Relaxed structures from a DFT study of interstitial Pt in Pb2ZrTiO6 (R3m)

They can include metastable forms and reference structures, such as a clean host or a free molecule. Learned potentials proposed many of the starting structures, and made any amorphous part.

A periodic cell (O78Pb26PtTi13Zr13, charge +3, atomic moments summing to 0.9 μB), relaxed in r2SCAN:
131
Lattice="11.4679 -3.3105 4.7477 8.6009 1.6552 -9.4954 2.867 8.2762 9.4954" pbc="T T T"
O 9.995 2.456 -7.625
Ti 8.641 1.653 -6.275
O 7.203 0.823 -5.345
O 10.071 0.861 -5.32
O 12.94 0.863 -5.311
O 8.557 3.326 -5.334
Pb 11.582 3.291 -4.81
Zr 11.524 0.012 -3.864
Zr 17.253 0.022 -3.876
Zr 8.71 4.917 -3.909
O 13.026 -0.871 -2.884
O 15.715 -0.854 -2.892
O 18.755 -0.88 -2.883
O 5.769 1.804 -2.929
O 11.516 1.772 -2.883
O 17.266 1.768 -2.866
O 10.162 4.068 -2.868
O 12.847 4.122 -2.885
O 7.089 4.153 -2.895
Pb 8.75 1.586 -2.472
Pb 14.388 1.671 -2.529
Pb 11.588 6.63 -2.467
Ti 5.839 3.197 -1.552
Ti 14.368 -1.668 -1.538
Ti 11.496 3.346 -1.513
Ti 17.215 3.337 -1.53
O 2.824 0.01 -0.568
O 8.635 0.017 -0.558
O 14.337 -0.018 -0.589
O 4.397 2.366 -0.599
O 7.221 2.476 -0.583
O 10.094 2.458 -0.575
O 12.938 2.503 -0.607
O 15.789 2.468 -0.593
O 11.463 4.985 -0.583
O 12.942 7.424 -0.59
O 10.083 7.479 -0.572
O 18.628 2.508 -0.529
O 17.158 4.953 -0.52
Pb 5.826 0.05 -0.061
Pb 11.458 0 -0.095
Pb 17.355 0.073 -0.115
Pb 8.666 5.048 -0.072
Pb 14.468 5.056 -0.111
Pb 0.075 0.021 -0.038
Zr 14.282 1.617 0.714
Zr 2.938 1.635 0.862
Zr 8.655 1.699 0.876
Zr 11.506 6.638 0.859
O 12.805 0.809 1.82
O 20.1 3.42 1.828
Pb 17.815 3.613 1.828
O 18.725 5.733 1.85
O 7.258 5.753 1.847
O 11.535 -1.542 1.887
O 4.407 0.754 1.889
O 7.112 0.817 1.861
O 10.132 0.771 1.903
O 15.797 0.756 1.923
O 2.905 3.432 1.857
O 8.614 3.443 1.857
O 14.315 3.376 1.902
O 13.004 5.716 1.854
O 9.965 5.781 1.859
O 15.681 5.782 1.859
O 11.535 8.39 1.862
Pb 8.609 -1.588 2.283
Pb 14.39 -1.616 2.296
Pb 11.531 3.344 2.294
Pb 5.814 3.379 2.273
Pb 8.64 8.303 2.285
Pb 14.39 8.397 2.292
Pt 15.724 2.455 3.061
Ti 5.783 0.037 3.245
Ti 11.459 -0.008 3.18
Ti 8.624 4.992 3.217
Ti 14.275 5.101 3.21
Ti 20.179 5.032 3.257
O 18.684 4.124 4.104
O 7.224 -0.782 4.179
O 10.09 -0.826 4.169
O 12.998 -0.719 4.169
O 17.167 1.586 4.218
O 5.762 1.683 4.176
O 11.569 1.671 4.183
O 10.027 4.129 4.162
O 4.318 4.158 4.188
O 7.179 4.165 4.15
O 12.873 4.212 4.164
O 15.718 4.156 4.19
O 8.617 6.634 4.173
O 20.074 6.648 4.171
O 14.338 6.661 4.179
Pb 8.614 1.687 4.695
Pb 5.809 6.651 4.679
Pb 11.49 6.706 4.707
Pb 17.296 6.657 4.677
Pb 13.917 1.471 4.809
Zr 5.777 3.338 5.611
Zr 17.228 3.323 5.587
Zr 11.426 3.406 5.607
Zr 8.627 8.296 5.594
O 7.273 2.422 6.613
O 9.958 2.476 6.638
O 12.955 2.452 6.618
O 5.777 5.078 6.626
O 11.476 5.11 6.641
O 17.227 5.085 6.564
O 4.405 7.378 6.616
O 7.112 7.433 6.63
O 10.128 7.429 6.626
O 12.82 7.476 6.633
O 15.702 2.531 6.693
Pb 14.446 4.899 7.004
Pb 8.635 5.049 7.048
Pb 11.45 0.036 7.061
Ti 14.409 1.668 7.993
Ti 11.505 6.638 8
Ti 5.753 6.651 7.972
O 12.919 0.832 8.898
O 14.264 3.319 8.938
O 7.18 5.801 8.922
O 10.043 5.817 8.917
O 12.91 5.803 8.947
O 15.799 5.752 8.89
O 18.658 5.776 8.885
Pb 11.701 3.394 9.324
Zr 8.61 5.049 10.355
Zr 14.394 4.991 10.366
O 12.834 4.12 11.359
O 8.671 6.746 11.397

A periodic cell (O78Pb26PtTi13Zr13, charge +5, atomic moments summing to 0.9 μB), relaxed in r2SCAN:
131
Lattice="11.4679 -3.3105 4.7477 8.6009 1.6552 -9.4954 2.867 8.2762 9.4954" pbc="T T T"
O 9.918 2.506 -7.567
Ti 8.626 1.657 -6.223
O 12.989 0.601 -5.331
O 15.701 0.719 -5.267
O 7.182 0.821 -5.297
O 10.096 0.927 -5.266
O 8.515 3.327 -5.275
Pb 11.522 3.331 -4.797
Zr 11.39 -0.007 -3.885
Zr 17.315 -0.001 -3.86
Zr 8.662 4.97 -3.859
O 13.02 -0.89 -2.944
O 15.688 -0.864 -2.897
O 11.671 1.749 -2.85
O 5.861 1.79 -2.859
O 12.772 4.23 -2.883
O 18.71 -0.938 -2.81
O 17.331 1.761 -2.809
O 10.094 4.006 -2.82
Pb 8.498 1.519 -2.478
Pb 14.194 1.656 -2.487
Pb 11.625 6.474 -2.49
Ti 14.347 -1.708 -1.479
Ti 5.704 3.224 -1.458
Ti 11.411 3.291 -1.506
Ti 17.244 3.281 -1.506
O 2.757 0.019 -0.55
O 8.512 0.02 -0.556
O 14.279 0.036 -0.605
O 7.219 2.601 -0.55
O 13.049 2.642 -0.572
O 18.791 2.655 -0.555
O 11.439 4.96 -0.562
O 17.225 4.994 -0.558
O 12.88 7.45 -0.57
O 4.341 2.423 -0.516
O 10.118 2.426 -0.513
O 10.069 7.483 -0.474
O 15.991 2.477 -0.313
Pb 17.256 -0.181 -0.163
Pb 5.732 -0.067 -0.102
Pb 11.335 -0.119 -0.077
Pb 14.325 4.754 -0.147
Pb 8.614 4.898 -0.042
Zr 14.209 1.55 0.844
Zr 2.867 1.626 0.902
Zr 8.586 1.627 0.876
Zr 11.483 6.587 0.887
O 18.436 0.974 1.831
O 13.012 5.642 1.844
O 11.531 -1.561 1.916
O 4.317 0.643 1.94
O 10.077 0.73 1.874
O 15.8 0.764 1.913
O 12.732 0.871 1.944
Pb 16.971 2.683 1.889
O 2.962 3.4 1.899
O 8.734 3.4 1.891
O 14.512 3.373 1.9
O 20.174 3.452 1.879
O 7.209 5.633 1.88
O 9.915 5.828 1.906
O 11.558 8.35 1.923
O 7.048 0.854 1.957
O 18.668 5.759 1.983
O 15.732 5.864 2.008
Pb 14.25 -1.839 2.286
Pb 8.621 -1.723 2.318
Pb 11.32 3.152 2.266
Pb 5.768 3.361 2.322
Pb 8.684 8.256 2.277
Pb 14.375 8.254 2.3
Pt 17.226 5.057 3.128
Ti 5.753 0.056 3.162
Ti 14.15 4.963 3.194
Ti 20.274 4.962 3.248
Ti 11.482 -0.043 3.259
Ti 8.637 4.965 3.263
O 17.062 1.688 4.139
O 9.997 -0.805 4.187
O 12.906 -0.751 4.246
O 5.626 1.603 4.235
O 11.297 1.661 4.199
O 12.939 4.034 4.2
O 7.227 4.07 4.209
O 4.389 4.22 4.173
O 10.069 4.225 4.214
O 18.69 4.183 4.228
O 15.783 4.298 4.244
O 8.538 6.632 4.206
O 14.147 6.583 4.204
O 20.121 6.631 4.189
Pb 8.746 1.609 4.684
Pb 14.398 1.55 4.674
Pb 5.738 6.558 4.705
Pb 11.419 6.588 4.695
Pb 17.266 7.141 4.813
Zr 5.809 3.279 5.636
Zr 11.534 3.282 5.623
Zr 8.578 8.237 5.641
Zr 17.243 3.297 5.652
O 15.631 2.523 6.606
O 9.876 2.578 6.606
O 5.743 5.079 6.636
O 11.479 5.079 6.629
O 4.397 7.436 6.622
O 10.131 7.436 6.629
O 12.924 2.35 6.702
O 17.202 5.023 6.72
O 7.048 7.503 6.693
O 12.795 7.489 6.701
O 7.183 2.362 6.775
Pb 8.768 4.803 6.924
Pb 14.483 4.9 7.01
Pb 11.558 -0.051 7.06
Ti 14.381 1.642 7.989
Ti 5.711 6.59 7.99
Ti 11.497 6.596 7.991
O 14.298 3.322 8.934
O 10.038 5.792 8.898
O 15.762 5.818 8.934
O 12.996 0.773 8.983
O 7.138 5.896 9.004
O 12.921 5.906 8.985
O 18.672 5.911 8.978
Pb 11.535 3.139 9.347
Pb 2.963 8.184 9.463
Zr 8.574 5.048 10.183
Zr 14.325 4.943 10.361
O 8.72 6.732 11.31
O 12.782 4.176 11.406

A periodic cell (O78Pb26PtTi13Zr13, charge +4), relaxed in r2SCAN:
131
Lattice="11.4679 -3.3105 4.7477 8.6009 1.6552 -9.4954 2.867 8.2762 9.4954" pbc="T T T"
O 9.979 2.493 -7.631
Ti 8.635 1.648 -6.276
O 7.215 0.796 -5.339
O 12.958 0.85 -5.295
O 10.077 0.885 -5.321
O 8.501 3.325 -5.336
Pb 11.599 3.294 -4.806
Zr 11.526 0.017 -3.862
Zr 17.248 0.018 -3.872
Zr 8.71 4.902 -3.921
O 12.999 -0.892 -2.866
O 18.733 -0.916 -2.883
O 15.693 -0.835 -2.892
O 5.783 1.815 -2.937
O 11.519 1.775 -2.878
O 10.149 4.055 -2.865
O 12.836 4.141 -2.882
O 7.055 4.203 -2.887
O 17.279 1.751 -2.845
Pb 8.772 1.566 -2.471
Pb 14.406 1.681 -2.532
Pb 11.622 6.614 -2.471
Ti 14.369 -1.672 -1.532
Ti 5.846 3.18 -1.543
Ti 11.494 3.346 -1.513
Ti 17.211 3.345 -1.502
O 2.782 0.018 -0.572
O 14.321 -0.023 -0.582
O 4.432 2.318 -0.595
O 10.112 2.433 -0.562
O 7.238 2.496 -0.575
O 12.946 2.516 -0.61
O 15.788 2.467 -0.578
O 11.443 4.982 -0.576
O 12.939 7.409 -0.589
O 10.072 7.495 -0.554
O 8.607 0.015 -0.544
O 18.619 2.524 -0.51
O 17.139 4.967 -0.538
Pb 5.851 0.036 -0.066
Pb 11.483 -0.011 -0.131
Pb 17.357 0.081 -0.118
Pb 8.678 5.04 -0.063
Pb 14.455 5.06 -0.11
Pb 0.069 0.013 -0.035
Zr 14.273 1.615 0.708
Zr 2.952 1.616 0.852
Zr 8.661 1.704 0.876
Zr 11.504 6.638 0.863
O 12.773 0.809 1.775
O 20.058 3.402 1.829
O 2.942 3.475 1.776
O 18.678 5.642 1.835
O 13 5.701 1.848
O 11.569 -1.563 1.925
O 4.392 0.73 1.905
O 7.106 0.818 1.859
O 10.111 0.752 1.942
O 14.288 3.35 1.944
O 8.615 3.445 1.859
O 7.268 5.753 1.857
O 9.97 5.785 1.876
O 15.671 5.76 1.868
O 11.561 8.393 1.865
O 15.753 0.751 1.972
Pb 17.831 3.551 1.979
Pb 14.406 -1.614 2.28
Pb 8.57 -1.546 2.277
Pb 5.819 3.383 2.262
Pb 11.547 3.352 2.286
Pb 8.643 8.296 2.292
Pb 14.388 8.408 2.301
Ti 11.447 -0.025 3.142
Pt 15.668 2.429 3.125
Ti 5.783 0.039 3.248
Ti 8.625 4.991 3.225
Ti 14.258 5.111 3.223
Ti 20.196 5.046 3.257
O 18.667 4.093 4.099
O 7.17 4.163 4.149
O 7.25 -0.751 4.183
O 10.136 -0.831 4.205
O 13.081 -0.629 4.152
O 5.753 1.681 4.176
O 11.668 1.687 4.172
O 4.296 4.142 4.189
O 10.02 4.109 4.17
O 15.692 4.14 4.224
O 12.853 4.25 4.166
O 8.605 6.625 4.188
O 14.331 6.67 4.185
O 20.037 6.65 4.161
O 17.13 1.576 4.25
Pb 8.597 1.682 4.71
Pb 5.821 6.659 4.675
Pb 11.492 6.715 4.712
Pb 17.283 6.661 4.688
Pb 13.876 1.447 4.791
Zr 5.782 3.341 5.607
Zr 17.222 3.319 5.625
Zr 11.411 3.423 5.604
Zr 8.632 8.293 5.6
O 13.004 2.444 6.54
O 7.269 2.396 6.603
O 9.979 2.455 6.643
O 5.775 5.07 6.637
O 17.239 5.092 6.572
O 4.38 7.347 6.616
O 7.098 7.443 6.636
O 10.109 7.411 6.644
O 12.804 7.503 6.639
O 15.722 2.546 6.74
O 11.496 5.103 6.662
Pb 11.403 0.031 7.049
Pb 14.438 4.912 7.006
Pb 8.629 5.067 7.061
Ti 14.409 1.676 8.001
Ti 11.503 6.63 8.017
Ti 5.744 6.654 7.973
O 12.902 0.821 8.869
O 14.23 3.314 8.937
O 15.799 5.741 8.906
O 7.172 5.814 8.935
O 10.048 5.805 8.941
O 18.658 5.775 8.89
O 12.92 5.829 8.962
Pb 11.644 3.371 9.336
Zr 8.586 5.027 10.366
Zr 14.385 4.981 10.367
O 12.801 4.117 11.356
O 8.703 6.72 11.421

A periodic cell (O36Pb12PtTi6Zr6, charge +2), relaxed in r2SCAN with forces of up to 0.20 eV/Å left:
61
Lattice="5.7339 -6.621 -4.7477 -2.867 8.2762 -4.7477 5.7339 6.621 4.7477" pbc="T T T"
O 4.247 2.406 -7.564
Ti 2.822 1.633 -6.267
O 2.954 3.248 -5.304
O 1.384 5.62 -5.321
O 4.295 5.766 -5.307
O 7.154 5.769 -5.329
O 5.832 -1.723 -5.238
O 4.334 0.867 -5.241
Pb 5.555 3.127 -4.944
Pb -0.05 3.512 -4.887
Pt -1.402 7.402 -4.053
Zr 2.891 4.948 -3.962
Zr 8.489 4.912 -3.95
Zr 5.632 -0.051 -3.894
O 7.303 -0.867 -2.883
O 5.857 1.701 -2.857
O 1.403 4.019 -2.867
O 4.392 3.997 -2.885
O 2.857 6.66 -2.871
O 4.251 8.942 -2.868
O 7.171 4.033 -2.773
O 8.624 6.663 -2.81
O 1.533 9.069 -2.842
O 7.184 9.059 -2.777
O 4.312 -0.959 -2.73
Pb 5.515 -3.428 -2.575
Pb 8.267 1.68 -2.648
Pb 2.637 1.775 -2.566
Pb 5.643 6.818 -2.608
Pb 0.437 6.408 -2.347
Ti 2.877 -1.685 -1.728
Ti -0.085 3.32 -1.56
Ti 5.647 3.305 -1.561
Ti 8.473 -1.707 -1.548
Ti 2.868 8.336 -1.529
O 1.474 2.471 -0.585
O 7.176 2.464 -0.564
O 7.229 7.346 -0.567
O 4.332 7.406 -0.62
O 2.932 -0.085 -0.517
O 8.573 -0.059 -0.539
O 4.357 2.414 -0.529
O 10.084 2.479 -0.494
O 5.815 4.886 -0.524
O 1.534 7.444 -0.463
O 2.939 9.902 -0.53
O 4.345 12.368 -0.529
Pb 8.334 4.883 -0.337
Pb 5.633 0.049 -0.103
Pb 2.779 5.002 -0.082
Zr 5.699 6.637 0.722
Zr 8.529 1.64 0.824
Zr 2.844 1.695 0.792
O 2.925 3.388 1.876
O 8.631 3.372 1.874
O 4.314 5.689 1.899
O 7.273 5.724 1.873
O 4.414 10.709 1.891
O 5.82 8.284 1.95
Pb 5.497 3.422 2.17
Pb 5.217 6.836 3.934

A periodic cell (O78Pb26PtTi13Zr13, charge +2), relaxed in r2SCAN with forces of up to 0.11 eV/Å left:
131
Lattice="11.4679 -3.3105 4.7477 8.6009 1.6552 -9.4954 2.867 8.2762 9.4954" pbc="T T T"
O 10.023 2.393 -7.6
Ti 8.49 1.628 -6.285
Pb 10.939 3.61 -5.541
O 7.128 0.813 -5.339
O 9.992 0.816 -5.33
O 12.92 0.813 -5.302
O 15.754 0.783 -5.337
O 8.541 3.301 -5.324
Pt 12.909 2.468 -4.077
Zr 11.393 -0.033 -3.912
Zr 17.198 -0.043 -3.941
Zr 8.554 4.998 -3.863
O 12.952 -0.901 -2.873
O 15.685 -0.871 -2.867
O 18.748 -0.891 -2.918
O 17.222 1.715 -2.869
O 5.729 1.757 -2.886
O 7.069 4.076 -2.877
O 11.466 1.741 -2.823
O 12.844 4.081 -2.827
O 10.073 4.159 -2.825
Pb 8.533 1.765 -2.471
Pb 11.293 6.573 -2.494
Pb 14.728 1.417 -2.327
Ti 14.273 -1.703 -1.501
Ti 5.692 3.341 -1.506
Ti 11.43 3.321 -1.484
Ti 17.169 3.4 -1.485
O 2.922 -0.009 -0.571
O 8.629 0.012 -0.568
O 4.314 2.465 -0.578
O 7.172 2.489 -0.589
O 10.025 2.481 -0.578
O 18.629 2.529 -0.58
O 11.515 4.98 -0.574
O 17.227 5.004 -0.566
O 10.016 7.428 -0.584
O 14.372 -0.076 -0.487
O 12.87 2.509 -0.504
O 15.817 2.524 -0.487
O 12.893 7.483 -0.539
Pb 5.556 -0.006 -0.171
Pb 11.374 0.035 -0.078
Pb 14.216 4.916 -0.065
Pb 8.503 4.978 -0.062
Pb 17.173 0.016 0
Zr 2.842 1.686 0.76
Zr 8.549 1.676 0.854
Zr 14.267 1.666 0.885
Zr 11.413 6.617 0.852
Zr 17.135 6.622 0.876
O 11.45 -1.547 1.856
O 12.834 0.728 1.912
O 4.384 0.778 1.851
O 7.107 0.754 1.913
O 10.127 0.815 1.856
O 15.845 0.809 1.903
O 2.897 3.357 1.922
O 8.619 3.416 1.864
O 14.33 3.4 1.896
O 20.066 3.436 1.87
O 9.937 5.737 1.879
O 15.698 5.682 1.902
O 7.226 5.757 1.88
O 12.974 5.751 1.872
O 18.711 5.774 1.873
O 11.505 8.373 1.865
Pb 14.199 -1.584 2.211
Pb 5.538 3.457 2.23
Pb 14.106 8.376 2.212
Pb 8.569 -1.682 2.257
Pb 11.35 3.329 2.279
Pb 17.044 3.345 2.265
Pb 8.459 8.219 2.276
Ti 5.786 -0.031 3.068
Ti 11.418 0.027 3.224
Ti 8.555 4.962 3.227
Ti 14.28 5.003 3.223
Ti 20.011 4.954 3.232
O 12.873 -0.87 4.15
O 10.023 -0.836 4.167
O 5.756 1.622 4.206
O 11.473 1.645 4.189
O 17.227 1.641 4.206
O 7.162 4.124 4.185
O 10.014 4.123 4.174
O 12.894 4.11 4.175
O 15.717 4.088 4.183
O 18.616 4.14 4.185
O 4.287 4.16 4.17
O 8.617 6.606 4.17
O 14.332 6.608 4.196
O 20.095 6.605 4.168
Pb 14.245 1.79 4.639
Pb 8.522 1.694 4.687
Pb 11.36 6.639 4.685
Pb 5.672 6.694 4.689
Pb 17.13 6.673 4.701
Zr 17.158 3.342 5.593
Zr 5.73 3.391 5.593
Zr 11.426 3.354 5.602
Zr 8.558 8.29 5.611
O 9.984 2.367 6.621
O 15.697 2.373 6.613
O 7.268 2.453 6.615
O 12.994 2.453 6.597
O 11.472 5.069 6.627
O 17.223 5.066 6.62
O 7.112 7.347 6.626
O 4.401 7.441 6.622
O 10.102 7.4 6.62
O 12.818 7.375 6.629
O 5.727 5.062 6.659
Pb 11.177 0.158 6.944
Pb 8.509 5.091 7.037
Pb 14.188 5.086 7.015
Ti 14.293 1.76 7.964
Ti 5.661 6.62 7.984
Ti 11.407 6.66 8.003
O 12.883 0.873 8.921
O 14.335 3.336 8.925
O 18.594 5.715 8.913
O 7.175 5.829 8.931
O 10.018 5.822 8.939
O 12.889 5.802 8.92
O 15.76 5.765 8.932
Pb 11.393 3.365 9.442
Zr 14.285 4.976 10.372
O 12.805 4.085 11.377
O 8.602 6.724 11.373
Pb 14.276 4.971 14.142

A periodic cell (O36Pb12PtTi6Zr6, charge +3, atomic moments summing to 0.9 μB), relaxed in r2SCAN with forces of up to 0.19 eV/Å left:
61
Lattice="5.7339 -6.621 -4.7477 -2.867 8.2762 -4.7477 5.7339 6.621 4.7477" pbc="T T T"
O 4.177 2.569 -7.532
Pb 3.004 4.788 -7.225
Ti 2.974 1.626 -6.289
O 2.93 3.332 -5.252
O 5.837 -1.628 -5.238
O 4.334 0.897 -5.223
O 1.277 5.716 -5.175
O 4.252 5.922 -5.189
O 7.031 5.874 -5.09
Pb 5.694 3.06 -4.908
Pb 0.009 3.675 -4.591
Zr 2.85 4.945 -3.891
Zr 8.592 4.913 -3.905
Zr 5.645 -0.089 -3.815
Pb 5.724 6.065 -3.089
O 7.262 -0.777 -2.8
O 0.09 1.794 -2.795
O 5.838 1.779 -2.835
O -1.296 4.217 -2.776
O 1.376 4.156 -2.758
O 4.426 4.171 -2.796
O 2.841 6.742 -2.82
O 8.701 6.765 -2.833
O 4.22 9.137 -2.774
O 7.11 4.231 -2.708
O 1.487 9.107 -2.723
O 7.219 9.122 -2.75
O 4.246 -0.839 -2.623
Pb 8.382 1.496 -2.585
Pb 2.653 1.518 -2.519
Pb -0.041 6.483 -2.447
Ti 2.882 -1.671 -1.563
Ti 8.635 -1.658 -1.599
Pt 5.716 8.312 -1.628
Ti 2.714 8.224 -1.51
Ti -0.012 3.241 -1.438
Ti 5.66 3.264 -1.444
O 2.688 -0.001 -0.475
O 8.439 0.048 -0.512
O 4.292 2.505 -0.484
O 7.17 2.548 -0.511
O 10.074 2.534 -0.456
O 1.463 2.576 -0.477
O 4.249 7.485 -0.472
O 7.201 7.486 -0.494
O 2.842 9.943 -0.483
O 4.205 12.448 -0.546
O 5.801 4.92 -0.408
O 1.424 7.492 -0.441
Pb 5.898 -0.158 -0.157
Pb 2.671 4.821 -0.194
Pb 8.28 4.892 -0.24
Zr 8.643 1.708 0.741
Zr 2.919 1.607 0.865
Zr 5.655 6.585 0.895
O 2.759 3.443 1.943
O 8.441 3.447 1.896
O 7.259 5.877 1.928
O 4.241 5.809 2.078
Pb 5.889 3.157 2.252
Pb 5.895 6.443 4.58

A periodic cell (O78Pb26PtTi13Zr13, charge +3, atomic moments summing to 0.9 μB), relaxed in r2SCAN:
131
Lattice="11.4679 -3.3105 4.7477 8.6009 1.6552 -9.4954 2.867 8.2762 9.4954" pbc="T T T"
O 9.922 2.502 -7.638
Ti 8.59 1.6 -6.259
O 12.964 0.753 -5.29
O 15.748 0.775 -5.319
O 10.097 0.889 -5.322
O 8.661 3.327 -5.333
O 7.204 0.869 -5.248
Pb 11.501 3.206 -4.811
Zr 11.407 -0.03 -3.884
Zr 17.296 -0.025 -3.884
Zr 8.681 4.9 -3.908
O 12.991 -0.85 -2.854
O 15.691 -0.815 -2.878
O 5.708 1.744 -2.901
O 11.501 1.75 -2.874
O 17.176 1.764 -2.864
O 7.086 4.112 -2.878
O 10.173 4.104 -2.86
O 12.83 4.119 -2.862
O 18.735 -0.859 -2.806
Pb 8.534 1.498 -2.481
Pb 11.548 6.452 -2.479
Pb 14.331 1.597 -2.428
Ti 17.211 3.28 -1.553
Ti 14.289 -1.725 -1.494
Ti 5.726 3.249 -1.484
Ti 11.437 3.258 -1.512
O 2.814 -0.008 -0.57
O 8.627 -0.017 -0.561
O 14.362 0.004 -0.582
O 7.157 2.428 -0.594
O 4.284 2.463 -0.575
O 10.04 2.491 -0.552
O 12.937 2.508 -0.578
O 11.522 4.954 -0.57
O 17.196 4.989 -0.606
O 12.875 7.463 -0.58
O 15.774 2.554 -0.497
O 10.036 7.427 -0.542
O 18.571 2.554 -0.432
Pb 17.159 -0.285 -0.199
Pb 11.354 -0.109 -0.072
Pb 5.744 -0.021 -0.077
Pb 14.261 4.774 -0.132
Pb 8.538 4.916 -0.084
Zr 2.889 1.622 0.858
Zr 8.589 1.626 0.858
Zr 14.239 1.58 0.859
Zr 11.448 6.578 0.874
Pb 17.216 2.667 1.679
O 7.278 5.816 1.832
O 11.386 -1.567 1.876
O 4.373 0.774 1.911
O 7.067 0.788 1.884
O 10.117 0.835 1.889
O 12.767 0.768 1.896
O 15.864 0.823 1.866
O 2.778 3.417 1.852
O 8.538 3.413 1.854
O 14.27 3.398 1.855
O 20.1 3.395 1.859
O 9.955 5.716 1.887
O 13.02 5.78 1.859
O 15.692 5.784 1.911
O 18.687 5.779 1.913
O 11.539 8.37 1.888
Pb 8.429 8.158 2.228
Pb 14.355 -1.829 2.261
Pb 8.606 -1.733 2.3
Pb 11.375 3.145 2.258
Pb 5.791 3.293 2.284
Pb 14.298 8.19 2.294
Pt 17.189 4.994 3.055
Ti 11.482 -0.05 3.24
Ti 5.739 0 3.185
Ti 8.61 4.941 3.222
Ti 14.171 4.94 3.192
Ti 20.215 4.948 3.204
O 7.118 4.179 4.132
O 9.996 -0.769 4.191
O 12.875 -0.835 4.192
O 5.751 1.642 4.17
O 17.232 1.602 4.186
O 11.469 1.652 4.18
O 4.272 4.132 4.176
O 9.987 4.12 4.196
O 12.846 4.153 4.175
O 15.707 4.174 4.203
O 18.671 4.179 4.196
O 8.578 6.625 4.164
O 14.236 6.624 4.168
O 20.135 6.625 4.17
Pb 8.61 1.556 4.673
Pb 14.322 1.589 4.664
Pb 5.706 6.548 4.673
Pb 11.437 6.548 4.688
Pb 17.227 7.051 4.825
Zr 5.73 3.268 5.583
Zr 11.443 3.258 5.608
Zr 17.173 3.293 5.583
Zr 8.591 8.202 5.618
O 15.697 2.412 6.612
O 7.278 2.491 6.62
O 13.032 2.522 6.601
O 5.736 5.062 6.602
O 11.493 5.066 6.6
O 4.36 7.409 6.633
O 12.768 7.448 6.624
O 7.016 7.461 6.612
O 9.948 2.44 6.662
O 17.263 5.05 6.666
O 10.116 7.424 6.659
Pb 11.607 -0.188 6.98
Pb 8.53 4.791 6.958
Pb 14.239 4.831 6.992
Ti 14.347 1.631 7.965
Ti 5.693 6.577 7.968
Ti 11.46 6.565 7.976
O 12.853 0.892 8.899
O 14.336 3.313 8.903
O 7.167 5.819 8.895
O 10.052 5.798 8.937
O 12.944 5.818 8.888
O 18.689 5.861 8.915
O 15.793 5.803 8.987
Pb 11.47 3.116 9.375
Pb 2.973 8.198 9.43
Zr 8.585 5.025 10.214
Zr 14.319 4.927 10.35
O 8.611 6.729 11.328
O 12.766 4.106 11.352

A periodic cell (O36Pb12PtTi6Zr6, charge +5, atomic moments summing to 0.9 μB), relaxed in r2SCAN with forces of up to 0.30 eV/Å left:
61
Lattice="5.7339 -6.621 -4.7477 -2.867 8.2762 -4.7477 5.7339 6.621 4.7477" pbc="T T T"
O 4.15 2.496 -7.534
Ti 2.893 1.613 -6.217
O 7.318 5.85 -5.42
O 5.588 -1.675 -5.255
O 4.262 0.831 -5.253
O 1.595 5.968 -5.338
O 2.76 3.279 -5.231
O 4.372 5.735 -5.189
Pb 5.966 3.147 -5.058
Pb 3.053 -1.703 -4.92
Zr 5.767 -0.013 -3.933
Zr 2.847 4.881 -3.856
Zr 8.64 4.899 -3.853
O 4.063 -0.733 -2.877
O 5.633 1.791 -2.884
O 1.196 4.202 -2.866
O 6.939 4.206 -2.881
O 2.852 6.728 -2.866
O 8.553 6.697 -2.853
O 7.174 8.999 -2.756
O 1.486 9.113 -2.803
O 4.18 9.139 -2.761
O 6.988 -0.918 -2.578
Pb 3.063 1.576 -2.624
O 4.147 4.028 -2.615
Pb 5.9 6.669 -2.556
Pb 5.854 -3.473 -2.514
Pb 8.838 1.544 -2.55
Pb 0.037 6.461 -2.538
Ti 8.728 -1.753 -1.653
Ti 5.713 3.413 -1.733
Ti 3.001 -1.59 -1.525
Ti 0.005 3.28 -1.527
Ti 2.917 8.158 -1.476
Pb 6.152 -0.601 -0.503
O 8.482 -0.068 -0.465
O 2.76 -0.038 -0.492
O 10.009 2.45 -0.524
O 1.402 2.532 -0.546
O 4.271 2.476 -0.494
O 7.002 2.479 -0.452
O 5.607 4.929 -0.511
O 1.404 7.429 -0.535
O 4.294 7.441 -0.528
O 7.191 7.382 -0.482
O 2.743 9.85 -0.465
O 4.419 12.299 -0.459
Pb 3.099 4.85 -0.28
Pb 5.762 9.869 -0.128
Pt 5.656 1.659 0.734
Zr 2.698 1.628 0.775
Zr 5.778 6.611 0.819
Zr 8.712 1.636 0.873
O 2.78 3.398 1.91
O 8.55 3.418 1.912
O 4.072 5.845 1.864
O 5.616 8.371 1.884
O 4.264 10.682 2.027
O 7.025 5.643 2.1
Pb 6.087 3.65 2.458
Pb 5.752 6.512 4.671
